Calculated properties

[DFT (LDA)] rock-salt CdS (space group Fm-3m), (001) surface, 10.8 Å film: ionization potential = 5.32 eV [expt.: CdS (P63mc): ionisation energy 7.21 eV]
[DFT-PBE] Hf4AlN3 (space group P63/mmc, no. 194), neutral V_N (site 1 of 2), 48 atoms/cell: density of states within about 0.4 eV of the Fermi level = 0.315 states/eV per atom
[PET-OMat-S (machine-learned potential)] PdNiInSb (space group Pmn21, no. 31): shear modulus (Hill average) = 29.66 GPa, Young's modulus (Hill average) = 80.19 GPa, Poisson's ratio (Hill average) = 0.352, longitudinal speed of sound in a polycrystal = 3.809 km/s, transverse speed of sound in a polycrystal = 1.822 km/s, elastic Debye temperature = 230.0 K
[DFT-PBEsol] GeSiO4 (space group P21), F substituting for O (site 1 of 4), 1 in 16: lattice constant a = 5.018 Å, lattice constant c = 7.363 Å, mean distance from the doped site to its 2 nearest neighbours = 2.102 Å
[DFT-r2SCAN] KMgNiO6I (space group P312, no. 149): volume = 15.0 Å³ per atom
[PBE+D3] In3AlS6 (space group R3, no. 146), Hg_In (site 1 of 3), 1-in-9 replacement (remark: doubtful: the moment doesn't fit the electron count, so bands are partly filled on this k-mesh): net spin moment of the cell = 0.750 μB, largest spin moment on one atom = 0.118 μB
[MACE-MPA-0 (machine-learned potential)] BaScGeSi (space group Amm2, no. 38): lowest optical phonon at the zone centre (negative if imaginary) = 96.92 cm⁻¹
[DFT-PBE] (11-20) B2NP surface (space group R3m, no. 160), 5.8 Å thick film: calculated smallest direct gap = 1.190 eV
[DFT-r2SCAN] In3GaP4 (space group Cm), (010) surface, 4.1 Å film: mean distance to the nearest neighbour = 2.395 Å, distance between the film's outermost nuclei = 2.824 Å, shortest distance between two atoms = 2.283 Å
[DFT-PBEsol] Y4Pt4Sn3Ge (space group P-43m): volume = 23.1 Å³ per atom
[PBE+D3(BJ)] (11-20) In5PAs3Sb surface (space group R3m, no. 160), 8.7 Å thick film: electron affinity = 3.95 eV
[DFT-PBEsol] (10-10) AuCuIn2 surface (space group P-3m1, no. 164), 10.9 Å thick film: surface energy = 0.83 J/m²
[DFT-PBEsol] Ti3VSi2C2 (space group P3m1, no. 156), neutral Vac_C (next to 3 Ti and 3 V), 32 atoms/cell (remark: doubtful: the average over energy may be far from the value at the Fermi level itself, and can even change the other way): density of states within about 0.4 eV of the Fermi level = 0.516 states/eV per atom
[DFT (LDA)] TaNbO5 (space group Pm, no. 6), neutral V_Nb, 28 atoms/cell (remark: doubtful: the moment doesn't fit the electron count, so bands are partly filled on this k-mesh): net spin moment of the cell = 0.554 μB, largest spin moment on one atom = 0.234 μB
[MACE-MPA-0 (machine-learned potential)] lithium indium oxide (LiInO2) (space group I41/amd, no. 141): volume = 11.4 Å³ per atom
[MACE-MPA-0 (machine-learned potential)] ilmenite-type NaNbO3 (space group R-3): volume = 13.5 Å³ per atom [expt.: volume 12.83 Å³/atom (diffraction)]
[DFT-PBEsol] NiZn, film, in (110) orientation,, around 8 angstroms thick, outermost zinc swapped out for mercury: density of states within about 0.2 eV of the Fermi level = 0.611 states/eV per atom
[DFT-PBE] (10-10) AuCuSb2 surface (space group P-3m1, no. 164), 11.1 Å thick film (remark: doubtful: it includes the strain energy of another functional's geometry): surface energy = 0.30 J/m²
[PBE+D4] BaAl2Te4 (space group I422), (100) surface, 12.7 Å film: calculated band gap = 1.82 eV
[DFT-PBEsol] D022 VNi3: volume = 10.8 Å³ per atom [expt.: volume 11.31 Å³/atom (diffraction)]
[DFT-PBE] MnBi (space group P63/mmc), (11-20) surface, 8.6 Å film: density of states within about 0.4 eV of the Fermi level = 0.609 states/eV per atom, spin polarisation near the Fermi level = -9.32 %, largest spin moment on one atom = 3.626 μB
[MACE-MPA-0 (machine-learned potential)] ZnInAlO4 (space group Imma, no. 74): shear modulus (Hill average) = 73.79 GPa, Young's modulus (Hill average) = 191.8 GPa, highest zone-centre vibration of the computed cell = 621.7 cm⁻¹, Poisson's ratio (Hill average) = 0.300, longitudinal speed of sound in a polycrystal = 6.799 km/s, transverse speed of sound in a polycrystal = 3.635 km/s
[DFT-PBE] PbZr3O4F6 (space group Fm-3m, no. 225), neutral O_i, 28 atoms/cell (remark: doubtful: the moment doesn't fit the electron count, so bands are partly filled on this k-mesh): net spin moment of the cell = 1.842 μB, largest spin moment on one atom = 1.439 μB
[DFT-PBEsol] chalcopyrite AgGaS2 (space group I-42d) (remark: doubtful): lattice constant c = 10.57 Å [expt.: a = 5.755, c = 10.28 Å (chalcopyrite, 298 K)]